Computed values

According to PBEsol, Ru3Co3Ni in I4mm (-1.5% biaxial strain in the (001) plane) has a volume per atom of 11.5 Å³ per atom.
According to PBEsol, Sn3Mn3Se2Te4 in P3m1 has a volume per atom of 32.9 Å³ per atom.
According to PET-OMat-S (machine-learned potential), triiron aluminide (Fe3Al) in Fm-3m (-0.75% uniaxial strain parallel to [110]) has a volume per atom of 11.7 Å³ per atom.
At the r2SCAN level, Fe3GeO4 in I-42m (at 6 GPa) (remark: not the ground state) shows a volume per atom of 12.3 Å³ per atom.
According to r2SCAN, Nb4Ir3Pt in P2/m (at 7.5 GPa) has a volume per atom of 15.5 Å³ per atom.
According to PBEsol, InAu4Sb3 in Cmmm (-1.5% isotropic strain within the (010) plane) has a volume per atom of 22.0 Å³ per atom.
According to PBEsol, GaHg2AgTe4 in I-42m (-2.25% isotropic strain within the (001) plane) has a volume per atom of 31.7 Å³ per atom.
According to PET-OMat-S (machine-learned potential), InAl5As5Sb in Cm (+1.6% uniaxial strain along [010]) has a volume per atom of 25.7 Å³ per atom.
At the MACE-MPA-0 (machine-learned potential) level, WNb2TaC4 in R-3m (R-3m-type order, 20% pairs of dissimilar atoms) shows a volume per atom of 11.1 Å³ per atom.
At the PBEsol level, Ge6TeSe3S2 in P1 (-3% biaxial strain in the (001) plane) shows a volume per atom of 21.1 Å³ per atom.
According to HSE06, Ag4Sc5Si in P4/mmm has a volume per atom of 19.8 Å³ per atom.
According to PET-OMat-S (machine-learned potential), FePdSrAs2 in F222 (+2.4% uniaxial strain parallel to [001]) has a volume per atom of 20.2 Å³ per atom.
According to r2SCAN, AlCd2AgSe4 in Cm has a volume per atom of 26.8 Å³ per atom.
At the MACE-MPA-0 (machine-learned potential) level, MnCoFe in Pnma shows a volume per atom of 10.8 Å³ per atom.
At the EAM (force field) level, Ta2Ni3 in P4/nmm (+1% biaxial strain in the (001) plane) (remark: doubtful: it relaxed to a cell whose proportions differ from the given one's by over 8%) shows a volume per atom of 13.4 Å³ per atom.
At the r2SCAN+D4 level, C10H8N2S2 in P21/c (at 1 GPa) shows a volume per atom of 9.9 Å³ per atom. Measurements on C10H8N2S2 (P21/c) at ambient pressure find a volume of 10.94 Å³/atom (153 K, diffraction).
At the r2SCAN level, Ir4W in I4/m shows a volume per atom of 14.6 Å³ per atom.
At the r2SCAN+rVV10 level, Al4BN4As in R3m shows a volume per atom of 11.7 Å³ per atom.
According to HSE12s, Mo5Ti3 in P4/mmm has a volume per atom of 15.5 Å³ per atom.
According to optPBE-vdW, Zn3Au5 in P4/mmm (at 10 GPa) has a volume per atom of 15.8 Å³ per atom.
According to HSE06, Ga2F3 in C2/m (at 8 GPa) has a volume per atom of 13.0 Å³ per atom.
At the PBEsol level, InSbO2 in R-3m shows a volume per atom of 15.9 Å³ per atom.
At the r2SCAN+rVV10+SOC level, TiRu4Mo3 in I4/mmm shows a volume per atom of 14.6 Å³ per atom.
According to r2SCAN, GaInCd2Ag2 in Pm (+3.6% isotropic strain within the (001) plane) has a volume per atom of 20.8 Å³ per atom.